DFT results

Formula; Symmetry; Case; experiment; Method; Result
WSc₆O₁₂; R3̄, No. 148; -1% uniaxial strain parallel to [11̄00]; -; r2SCAN meta-GGA; "harmonic mean of the directional hole effective masses 1.144 m₀; energy relative to the unstrained structure 0.716 meV per atom; uniaxial stress (tension positive) -1.811 GPa"
Cr₂NbSe₅S; Cm, No. 8; +1% axial strain along [010] at fixed cross-section; -; r2SCAN+rVV10; "N(E) within ~0.2 eV of EF 0.309 states/eV per atom; spin polarisation in the vicinity of the Fermi level 37.52 %; maximum local spin moment 2.899 Bohr magnetons"
BN (boron nitride); Fmm2, No. 42; -; -; r2SCAN+rVV10; distance from B to its farthest first-shell neighbor 1.445 Å
TiNAt; Pmmn, No. 59; -; -; vdW-DF2; ΔEf -1.21 eV atom⁻¹
C₃₀H₃₂N₂O₂; P1̄, No. 2; pressurized to 3 GPa; C30H32N2O2 (P-1) at ambient pressure: volume 9.14 Å³/atom (293 K, diffraction); PET-MAD-S 1.6+D3(BJ) (machine-learned potential); average volume per atom 7.3 A^3/atom
BP (boron monophosphide); P6₃/mmc, No. 194; under biaxial strain of -0.75% in the (0001) plane; unstrained BP (F-43m): volume 11.77 Å³/atom (diffraction); r2SCAN+rVV10; average volume per atom 17.2 A^3/atom
Cr₂VZr₂N₅; R3m, No. 160; using the Ti₂VCr₂N₅ cell parameters; -; DFT (PBEsol); "N(E) within ~0.2 eV of EF 0.440 states/eV per atom; spin polarisation in the vicinity of the Fermi level 1.39 %; maximum local spin moment 1.948 Bohr magnetons"
Be₄NaAs₃; R3̄m, No. 166; -; -; r2SCAN meta-GGA; electron effective mass 0.32 m₀
Fe₃Ta₂Zr; P4/mmm, No. 123; magnetic moments reversed on every other (100) plane; -; HSE06 hybrid DFT; magnetic moment per atom 0.01 μB/atom
Au₂Lu; P6/mmm, No. 191; +1.2% uniaxial strain parallel to [0001]; -; vdW-DF-cx; average volume per atom 20.2 A^3/atom
Sn₂S₃Se; Cm, No. 8; -; -; TPSS; theoretical electronic band gap 1.19 eV
SrCoZnGa2; P4/mmm; -; -; DFT (PBEsol); ΔEf -0.31 eV atom⁻¹
VMnB₆; Cm, No. 8; -; -; DFT-LDA; "N(E) within ~0.2 eV of EF 0.332 states/eV per atom; spin polarisation in the vicinity of the Fermi level 4.95 %; maximum local spin moment 0.732 Bohr magnetons"
WSSe; Cm, No. 8; -; -; r2SCAN+D3(BJ); ΔEf -0.79 eV atom⁻¹
SnPt₂Ca₅; I4/mcm, No. 140; -; -; WC; N(E) within ~0.4 eV of EF 0.498 states/eV per atom
SnMgH₆; R3̄, No. 148; -; -; GLLB-SC; theoretical electronic band gap 2.91 eV